First-principles data

We ran r²SCAN, from the optical spectrum on MgGa2 (space group I41/amd) and found that its intraband plasma energy ħω_p is 7.85 eV.
We ran r²SCAN on tetragonal KPd2Si2 (space group I4/mmm, No. 139) and found that its volume is 18.8 Å3/atom.
We ran r²SCAN on B2 CuBe and found that its volume is 9.6 Å3/atom. Measurements on it find a volume of 9.82 Å³/atom (diffraction).
We ran r²SCAN on TiVGe (space group I4/mmm) and found that its bulk modulus B is 160 GPa.
We ran GW (G0W0@r²SCAN) on CsTlTi2O5 (space group Cm) (start: r²SCAN) and found that its calculated Eg is 4.73 eV.
We ran r²SCAN, from the optical spectrum on orthorhombic CaRhIn4 (space group Pmma, No. 51) and found that its intraband plasma energy ħω_p is 3.67 eV.
We ran r²SCAN on orthorhombic Nd3Si2C2 (space group Cmmm, No. 65) and found that its calculated density is 5.78 g/cc, its energy relative to competing phases is 36 meV/atom and its N(EF) is 0.50 per eV per atom.
We ran r²SCAN+rVV10 on monoclinic Sr3Ge3H2 (space group C2/m, No. 12) and found that its transport spin polarisation Pt (negative for minority spin) is 0.0 %, its rms Fermi velocity is 6.10 10⁵ m/s, its smallest principal plasma frequency is 0.12 eV, its resistivity–MFP product is 83.9 10⁻¹⁶ Ω m², its ρ × λ (best axis) is 28.6 10⁻¹⁶ Ω m² and its maximum plasma energy ħω_p is 3.24 eV.